r²SCAN gives Co at the Pd position (Co(Pd)) (site 1 of 4) in Al2Pd9V in P4/mmm (1 in 36) a substitution energy of 0.31 eV.

PBEsol gives a Zr4GeC2S(11-20) slab in P-6m2 (6.7 Å film) a calculated band gap of 0.00 eV.

mBJ gives magnesium cyanamide in R-3m a calculated widest gap near the Fermi level of 5.095 eV and a calculated gap between filled and empty levels of 5.095 eV.

r²SCAN predicts that B substituting for C in HfSiC2 in P-4m2 (1 in 16) has a net spin moment of the cell of 0.967 μB and a largest spin moment on one atom of 0.303 μB.

r²SCAN predicts that a neutral Cd vacancy (site 5 of 6) in Cd6HgTe7 in R3m (42-atom cell, from the pure elements) has a formation energy of 2.91 eV.

PBEsol predicts that the neutral La vacancy (V(La)) (site 2 of 2) in Pt4La3Ge2 in C2/m (27-atom cell, from the pure elements) has a formation energy of 4.59 eV.

PBEsol predicts that a Nb2CP(11-20) slab in P63/mmc (6.5 Å film) has a density of states within about 0.2 eV of the Fermi level of 0.594 states/eV per atom.

r²SCAN predicts that a Zn3Mg2Se5(100) slab in I-4m2 (6.1 Å film) has an ionization potential of 5.83 eV.

PET-MAD-S 1.6 (machine-learned potential) gives a Bi-for-Al substitution in Pt3Al in I4/mcm (substituted fraction x = 1/8) a substitution energy of 2.94 eV.

TM gives I at the S position (I(S)) (site 3 of 3) in Cd3MgS3Se in Pm (1 in 12) (remark: doubtful: it includes the strain energy of another functional's geometry) a substitution energy of 1.47 eV.

PET-OMAD-S (machine-learned potential) gives BiCa4Te2Br in I4/mmm a bulk modulus of 37 GPa.

PBEsol gives an AlMn2O6(10-10) slab in P-31m (8.1 Å film) a work function of 6.00 eV.

PBEsol gives Nb substituting for Fe (next to 4 Al and 4 Fe) in Fe3Al in Fm-3m (1 in 24) a density of states within about 0.4 eV of the Fermi level of 0.999 states/eV per atom, a spin polarisation near the Fermi level of -18.98 %, a net spin moment of the cell of 42.23 μB and a largest spin moment on one atom of 2.349 μB.

HSE06 gives the neutral P vacancy (V(P)) in ThBaP2O8 in C2/c (48-atom cell) a mean outward shift of the defect site's first shell of neighbours of -0.265 Å and a largest shift of a host atom of 1.199 Å.

HSE06 predicts that the (10-10) surface of CsNiI3 in P63/mmc (20.5 Å film) (remark: not the ground state) has a calculated band gap of 2.49 eV. In experiments on bulk CsNiI3 (P63/mmc), the optical gap is 1.47 eV (powder, diffuse reflectance).

PBEsol+DMFT gives the neutral Fe vacancy (V(Fe)) in Pd6FeY in P4/mmm (32-atom cell) a largest lasting moment of a d shell in the paramagnet of 3.031 μB and a largest instantaneous moment of a d shell of 3.127 μB.